First-principles data

TaCuRhZn [I-4m2]; SevenNet-l3i5 (machine-learned potential); formation energy: -0.27 eV per atom
YTi2Ge2 [I4/mmm]; PET-OMat-S (machine-learned potential); bulk modulus: 95 GPa
AlB2-type VB2 [P6/mmm]; RPA@r2SCAN; formation energy: -0.72 eV per atom; vs expt.: formation enthalpy = -212 kJ/mol (at 298 K, by solute-solvent drop calorimetry)
Ag3Co3SeS5 [Cm]; DFT-PBEsol; formation energy: -0.35 eV per atom
HfGeO4 [I41/amd]; QSGW; calculated band gap: 7.61 eV
CsRb2As [Fm-3m]; DFT-PBEsol; electron effective mass: 0.13 electron masses
MoWIrCu [F222]; hybrid DFT (HSE06); density of states within about 0.4 eV of the Fermi level: 0.658 states/eV per atom; highest zone-centre vibration of the computed cell: 238.7 cm⁻¹; energy of mixing from W2IrCu and Mo2IrCu in the I4/mmm structure: -8.934 meV/atom
AlGa3N2As2 [P3m1]; hybrid DFT (HSE06) (remark: without LO-TO splitting); highest zone-center phonon: 655 cm⁻¹
NaBZrO4 [I-4]; DFT-PBEsol; elastic Debye temperature: 396.6 K
HgPb3Se3Te [R3m], at 2 GPa; GFN1-xTB (tight binding); volume: 24.2 Å³ per atom
AgSnBi [F-43m]; DFT (LDA); formation energy: 0.04 eV per atom
TaP [Pnma]; hybrid DFT (HSE06) (remark: without LO-TO splitting); highest zone-center phonon: 406 cm⁻¹; vs expt.: TaP (I41md): highest zone-centre phonon = 411 cm⁻¹ (single crystal, Raman at room temperature)
TaPd [P4/nmm]; DFT-PBEsol; resistivity from phonons at 300 K (in the basal plane): 13.26 μΩ cm; resistivity from phonons at 300 K (along c): 24.92 μΩ cm; electron-phonon coupling constant λ: 0.391; electrons' mean free path at 300 K: 8.477 nm
CaVZnF6 [P312], ε_biax = +1.2% in the (0001) plane; CAM-B3LYP; lowest optical phonon at the zone centre (negative if imaginary): 123.8 cm⁻¹
BeAg2TiSe4 [I-4]; DFT-PBEsol; static dielectric constant: 13.7
wurtzite InN [P63mc], -3% biaxial strain in the (10-10) plane; DFT (r2SCAN); volume: 15.1 Å³ per atom; vs expt.: unstrained InN (P63mc): volume = 15.39 Å³/atom (diffraction)
W2V2SSe7 [P3m1]; rVV10; magnetic moment: 0.15 μB per atom
A15 Zr3Sn; DFT (r2SCAN) (remark: doubtful); phonon-limited resistivity at 300 K: 99.5 μΩ cm
Ba2AlNbO6 [Fm-3m], -2.4% [111] uniaxial strain; DFT (r2SCAN) (remark: without LO-TO splitting); highest zone-center phonon: 776 cm⁻¹
LiGaSeS [I2_12_12_1]; DFT-PBEsol; mean electronic relative permittivity: 5.550; long-wavelength refractive index (mean over directions): 2.356
ordered Ti3Te0.5Se1.5 [Amm2]; r2SCAN+D3(BJ); density of states within about 0.4 eV of the Fermi level: 0.581 states/eV per atom; highest zone-centre vibration of the computed cell: 336.5 cm⁻¹; energy of mixing from Ti3Te2 and Ti3Se2 in the I4/mmm structure: 7.596 meV/atom
BaMgOPo [P6_3mc], ε_biax = +1% in the (0001) plane; DFT-PBEsol; lowest optical phonon at the zone centre (negative if imaginary): 38.81 cm⁻¹
CsKH2S2 [Pm]; DFT (r2SCAN); formation energy: -0.90 eV per atom
BaGa2S2Se2 [Cccm]; PET-OMAD-S (machine-learned potential); bulk modulus: 31 GPa